Within PBEsol, the In-Ag-Zn compound In₂AgZn (P4mm) is found to have a volume of 20.2 Å³ per atom. AuIrS₂ (gold iridium sulfide) (R3̄m) was studied in TPSSh, where its calculated band gap equals 1.81 eV. Within PBEsol, the Ti-Cu-Ga compound TiCu₂Ga (P6₃/mmc) is found to have a lowest optical phonon at the zone centre (negative if imaginary) of 94.19 cm⁻¹, a resistivity from phonons at 300 K (in the basal plane) of 34.33 μΩ cm, a resistivity from phonons at 300 K (along c) of 36.34 μΩ cm, an electron-phonon coupling constant λ of 0.301 and an electrons' mean free path at 300 K of 5.218 nm. Within r²SCAN, gallium oxide (R3̄) (remark: without LO-TO splitting) is found to have a highest zone-center phonon of 691 cm⁻¹. As measured, Ga2O3 (β, C2/m) has a highest zone-centre phonon of 772 cm⁻¹ (298 K, Ag(10), highest Raman-active mode). Within SCAN+rVV10, Al₃InP₃As (R3m) is found to have a volume of 22.1 Å³ per atom. Within HSE06, YNbSe₄ (yttrium niobium selenide) (C2/c) is found to have a calculated smallest direct gap of 0.664 eV. MgBeSi₂As₄ (I4̄2m) was studied in HSE06, where its calculated band gap equals 1.10 eV. Within optB86b-vdW, In₂GaAl₂Sb₅ (indium gallium aluminum antimonide) (Imm2) is found to have a calculated smallest direct gap of 0.214 eV. zirconium silicate (I4̄m2) was studied in PBEsol, where its volume equals 11.4 Å³ per atom. In the lab, ZrSiO4 (I41/amd) shows a volume of 10.99 Å³/atom (diffraction). Within PBEsol, the Fe-Cu-In compound FeCu₄In (F4̄3m) (remark: not the ground state) is found to have a density of states within about 0.2 eV of the Fermi level of 1.128 states/eV per atom, a spin polarisation near the Fermi level of -62.69 %, a shear modulus (Hill average) of 36.70 GPa, a Young's modulus (Hill average) of 101.2 GPa, an elastic constant C11 of 169.1 GPa and an elastic constant C12 of 124.6 GPa. 6H-silicon carbide was studied in r2SCAN+D4, where its volume equals 10.3 Å³ per atom. Experimentally, it has a volume of 10.36 Å³/atom (6-layer polytype, diffraction). Within SevenNet-0 (machine-learned potential), the Tl-Sn compound Tl₇Sn₃ (C2/m) (remark: doubtful: it relaxed to a cell whose proportions differ from the given one's by over 8%) is found to have a formation energy of -0.01 eV per atom. Lu2S2Te (Immm) was studied in r²SCAN, where its hole mass (harmonic mean over directions) equals 0.332 m_e. CaIn₂Ge₂ (calcium indium germanide) (P3̄m1) was studied in r²SCAN, where its lattice constant a equals 4.441 Å, its lattice constant c equals 7.337 Å, its density equals 5.497 g/cm³ and its mean distance to the nearest neighbour equals 2.791 Å. the Ta-Pt compound TaPt₂ (Immm) (at 3 GPa) was studied in MACE-MPA-0 (machine-learned potential), where its volume equals 16.1 Å³ per atom. Experiment gives TaPt2 (Cmcm) at ambient pressure a volume of 15.90 Å³/atom (diffraction). Within WC, ZrGeO4 (Cmmm) (+3% biaxial strain in the (001) plane, other dimensions held) is found to have an energy relative to the unstrained cell of 26.15 meV/atom and a mean in-plane stress, positive in tension of 11.84 GPa. Within PET-MAD-S 1.6 (machine-learned potential), K3NaN4Cl2 (Cm) is found to have a bulk modulus of 20 GPa. Within HSE06, Li₄Cs₂Br₅Cl (I4̄2m) (at 0.5 GPa) (remark: without LO-TO splitting) is found to have a highest zone-center phonon of 378 cm⁻¹. Within HSE06, GaBi (Fm-3m) is found to have a calculated band gap of 0.00 eV. Zn₂ZrO₄ (zinc zirconium oxide) (Imma) was studied in HSE06, where its calculated band gap equals 3.89 eV. the Co-Cu-Sn compound CoCuSn₂ (P3̄m1) was studied in r2SCAN+rVV10, where its volume equals 17.3 Å³ per atom. Within r²SCAN, the Pd-Cu compound PdCu₃ (Cmcm) is found to have a volume of 12.5 Å³ per atom. When PdCu3 (P4/mmm) is measured, the volume is 12.50 Å³/atom (diffraction). Ti₂Pt₂PbSi (titanium platinum lead silicide) (R3m) was studied in r²SCAN, where its formation energy equals -0.82 eV per atom. Within HISS, the V-Nb compound VNb₂ (I4/mmm) (remark: without LO-TO splitting) is found to have a highest zone-center phonon of 217 cm⁻¹. ordered HfTe₀.₂₅Se₀.₇₅ (C2) was studied in HSE06, where its calculated band gap equals 0.00 eV. the V-Rh-Zn-In compound V₂Rh₂ZnIn (P4mm) was studied in r²SCAN, where its volume equals 15.1 Å³ per atom. Within HSE06, B1 cadmium oxide (-0.75% biaxial strain in the (110) plane) is found to have a volume of 12.9 Å³ per atom. As measured, unstrained CdO (Fm-3m) has a volume of 12.95 Å³/atom (diffraction). Within SevenNet-l3i5 (machine-learned potential), the Ba-Co-Ir-Cu compound Ba₂Co₃IrCu₂ (Pm) is found to have a transverse speed of sound in a polycrystal of 1.765 km/s and an elastic Debye temperature of 215.8 K. Bi₂TeO₆ (Ccce) was studied in r²SCAN, where its electron effective mass equals 0.52 electron masses. AuCs₃C₄N₄ (R3c) was studied in PET-OMat-S (machine-learned potential) (remark: without LO-TO splitting), where its highest zone-center phonon equals 2120 cm⁻¹. BaMgTe2 (R-3m) was studied in r²SCAN, where its density equals 5.031 g/cm³, its mean distance to the nearest neighbour equals 3.168 Å, its lattice constant a equals 4.582 Å, its lattice constant c equals 22.70 Å and its mean distance from the Ba site to its 6 nearest neighbours equals 3.455 Å. YSnAs₂ (yttrium tin arsenide) (P4/mmm) was studied in PBEsol (remark: doubtful), where its density of states within about 0.4 eV of the Fermi level equals 0.340 states/eV per atom.